First-principles data

When tetragonal Se1 Si1 Th1 (space group I4/mmm, tetragonal) (+1.5% shear strain between [110] and [001]) is calculated with DFT-r2SCAN (remark: without LO-TO splitting), the top zone-centre optical mode is 313 1/cm.
We ran DFT-HSE06 on orthorhombic Cd7 S4 Se1 Te2 (space group Imm2, orthorhombic) and found that its calculated energy band gap is 1.36 eV.
When kesterite Cu₂NiGeS₄ is calculated with DFT-r2SCAN, the frequency of the lowest Γ-point optical mode (negative values denote imaginary frequencies) is 90.97 1/cm.
When triclinic Ga1 Pt5 (space group P1̄, triclinic) is calculated with DFT-PBEsol, the DOS near E_F (about ±0.4 eV) is 0.866 states/eV per atom and the highest Gamma-point phonon wavenumber of the calculated cell is 193.2 1/cm.
When tetragonal Mg4 Rb1 Sb3 (space group P4/mmm, tetragonal) (at 4 GPa) is calculated with DFT-PBEsol, the mean atomic volume is 26.9 Å3/atom.
When tetragonal Ge1 P1 Sr1 Zn2 (space group I4mm, tetragonal) is calculated with DFT (LDA), the mean atomic volume is 19.5 Å3/atom.
We ran DFT-PBEsol on orthorhombic Ni1 Pt5 Si3 (space group Amm2, orthorhombic) and found that its bulk modulus K is 224 GPa.
When BaSrZnTeO6 (space group F-43m) is calculated with RPA@r2SCAN, the formation energy per atom is -2.27 eV/atom.
When monoclinic Ga2 S1 Se1 Te1 (space group Cm, monoclinic) is calculated with PET-OMat-S+D3(BJ) (machine-learned potential), the frequency of the lowest Γ-point optical mode (negative values denote imaginary frequencies) is 39.94 1/cm, the κ_l,avg (300 K) is 4.979 W m⁻¹ K⁻¹ and the mean phonon thermal conductivity κ_ph at room temperature, excluding phonon-isotope scattering is 5.111 W m⁻¹ K⁻¹.
When tetragonal Ag1 Pt1 Sc2 (space group P4/mmm, tetragonal) is calculated with DFT-HSE06 (remark: doubtful: it includes the strain energy of another functional's geometry), the formation energy per atom is -0.86 eV/atom.
We ran DFT-r2SCAN on trigonal C3 Si2 Ti1 (space group P3m1, trigonal) (-0.5% biaxial strain in the (10-10) plane) and found that its strain energy is 0.863 meV/atom and its mean in-plane stress σ_∥ (positive = tensile) is -2.352 GPa.
When trigonal Ge2 Hf1 Sn1 (space group P3m1, trigonal) is calculated with DFT-HSE06, the mean atomic volume is 28.8 Å3/atom.
Measurements on HfS2 (P-3m1) find a band gap of 2.0 eV (indirect). When 1T-HfS2 (space group P-3m1) is calculated with MN12-SX, the calculated energy band gap is 2.08 eV.
We ran DFT-PBEsol on tetragonal Ge2 Ti2 V1 Zr1 (space group P4̄m2, tetragonal) and found that its frequency of the lowest Γ-point optical mode (negative values denote imaginary frequencies) is 108.8 1/cm.
We ran rVV10 on Ga2Se2Te (space group R3m) (on the lattice of Sb2Se2Te) (remark: without LO-TO splitting) and found that its top zone-centre optical mode is 170 1/cm.
We ran PET-OMat-S (machine-learned potential) on orthorhombic Sc3 Zr1 (space group Cmmm, orthorhombic) and found that its frequency of the lowest Γ-point optical mode (negative values denote imaginary frequencies) is 71.98 1/cm.
When Ca2In2S5 (space group P-3m1) is calculated with rVV10, the frequency of the lowest Γ-point optical mode (negative values denote imaginary frequencies) is 29.92 1/cm.
When monoclinic C3 Ta2 W2 (space group C2/m, monoclinic) is calculated with PET-OMat-S (machine-learned potential), the frequency of the lowest Γ-point optical mode (negative values denote imaginary frequencies) is 116.5 1/cm.
When CH2N4 (space group P1) is calculated with HSE06+D3(BJ), the calculated energy band gap is 6.85 eV.
When cubic Al1 Fe1 Hf1 Ir1 (space group F4̄3m, cubic) (on the lattice of HfFeIrIn) is calculated with MACE-MPA-0 (machine-learned potential), the frequency of the lowest Γ-point optical mode (negative values denote imaginary frequencies) is 120.1 1/cm.
When trigonal Pt1 Se6 Sn1 Ti1 (space group P3m1, trigonal) (+3.6% biaxial strain in the (0001) plane) is calculated with r2SCAN+D3(BJ), the unit-cell parameter a is 3.838 angstrom, the length of lattice vector c is 16.88 angstrom, the D_calc is 6.443 g/cm3, the avg. NN distance r_NN is 2.623 angstrom, the minimum first-shell coordination distance d_min of Sn is 2.714 angstrom and the longest Sn bond length in the first coordination shell is 2.719 angstrom.
We ran optB88-vdW on In4GaAs3Sb2 (space group R3m) (+1% biaxial strain in the (11-20) plane) and found that its mean atomic volume is 32.0 Å3/atom.
Experimentally, Se1 Zn1 (F-43m) has an electronic permittivity of 5.9 and a refractive index of 2.41 (infrared). We ran N12 on tetragonal Se1 Zn1 (space group I4/m, tetragonal) and found that its direction-averaged optical dielectric constant is 5.825 and its long-wavelength index of refraction (isotropic average) is 2.414.
When orthorhombic Ge1 Ni2 Si5 Sr2 (space group Amm2, orthorhombic) is calculated with DFT-r2SCAN, the formation energy per atom is -0.45 eV/atom.